Compound  Space group  System  measured  Theory  Calculated band gap [eV]
RbLaS2  R-3m, #166  keeping the KLaS2 lattice  RbLaS2 (R-3m): optical gap = 3.84 eV (at room temperature, from photoluminescence excitation spectra, on an Eu-doped single crystal)  HSE06  3.3
rhombohedral double perovskite Ba2LaIrO6  -  -  -  PBE  0.0
B2NAs  P-4m2, #115  (001) biaxial strain, ε = -1%  -  optB86b-vdW  0.0
dolomite CaMgC2O6  -  under 3 GPa pressure  -  HSE06@PBE  7.3
TiMo3Al2C2  P3m1, #156  -  -  BLYP  0.0
cubic cadmium(II) selenide  F-43m, #216  under 4 GPa pressure  CdSe (sphalerite, F-43m) at ambient pressure: band gap = 1.7 eV (300 K, direct)  PBEsol+SOC  0.5
rock-salt YSe  Fm-3m  +2% biaxial strain in the (001) plane  unstrained YSe (Fm-3m): band gap = 0 eV (a metal, no gap)  PBEsol  0.0
B4 zinc monoxide  -  -  band gap = 3.4 eV (0 K)  GW (G₀W₀@PBE)  2.0
orthorhombic tungsten monoboride  -  -  band gap = 0 eV (β, orthorhombic Bf CrB-type, metallic, no gap)  LDA (VWN)  0.0
zinc-blende BP  F-43m  -  band gap = 2.1 eV (indirect)  HSE06@PBE  2.0
CdS (cadmium monosulfide)  P63/mmc, #194  -  CdS (wurtzite, zincblende): band gap = 2.42 eV (300 K, direct)  HSE06  1.4
wurtzite boron nitride  -  (10-10) biaxial strain, ε = -1.2%  unstrained BN (hexagonal, P63/mmc): band gap = 5.8 eV (298 K)  PBE  5.1
AlBAs2  P-4m2, #115  under 4 GPa pressure  -  r2SCAN  0.9
D022 titanium trialuminide  I4/mmm, #139  under biaxial strain of +1.5% in the (001) plane, other dimensions fixed  unstrained TiAl3 (phase not stated): band gap = 0 eV (metallic, no gap)  PBEsol  0.0
cubic Ca3PCl3  -  (001) biaxial strain, ε = -1.5%  -  r2SCAN+rVV10  2.0
Al4As3Sb  I-42m  -  -  PBEsol  1.0
hexagonal palladium monotelluride  -  (0001) biaxial strain, ε = +1.5%  unstrained PdTe (NiAs type, P63/mmc): band gap = 0 eV (a metal, no gap)  r2SCAN  0.0
Zr3Al  Pm-3m  at 4 GPa  Zr3Al (Pm-3m) at ambient pressure: band gap = 0 eV (a metal, no gap)  LDA  0.0
antifluorite dirubidium selenide  Fm-3m, #225  under 0.5 GPa pressure  -  PBEsol+D3+SOC  1.8
MoRu2Al  Fm-3m  -  -  PBE  0.0
SnZrSe4  I-4, #82  -  -  HSE06  1.6
NaCl-type thallium monobromide  -  -  TlBr (Pm-3m): band gap = 2.7 eV  PBE+SOC  1.8
zinc-blende AlAs  F-43m  at 1.5 GPa  AlAs (F-43m) at ambient pressure: band gap = 2.16 eV  WC  1.3
hexagonal graphite (carbon)  -  (0001) biaxial strain, ε = +1%  unstrained C (graphite, P63/mmc): band gap = 0.0 eV (0 K)  HSE03  0.0
GeC (germanium carbide)  R-3m, #166  +2.4% [0001] uniaxial strain  -  HSE06@PBE  0.9
O3-NaScO2  -  under 2 GPa pressure  -  GW (G₀W₀@PBEsol)  6.5
wurtzite carborundum  -  (0001) biaxial strain, ε = +3%  unstrained SiC (2H, P63mc): band gap = 3.2 eV  PBE0@PBE  3.9
zinc-blende gallium mononitride  F-43m, #216  -  band gap = 3.3 eV (cubic)  GW (G₀W₀@PBE)  2.9
rock-salt calcium monosulfide  -  under 1 GPa pressure  CaS (Fm-3m) at ambient pressure: band gap = 4.4 eV (indirect)  HSE06  3.5
Na2HgSe2  I4/mmm, #139  -  -  HSE06@PBE  1.9
zinc-blende ZnSe  F-43m  +1% biaxial strain in the (001) plane  ZnSe (F-43m): band gap = 2.7 eV (p-type)  PBE  1.1
delafossite CuLaO2  -  -  -  PBEsol  2.4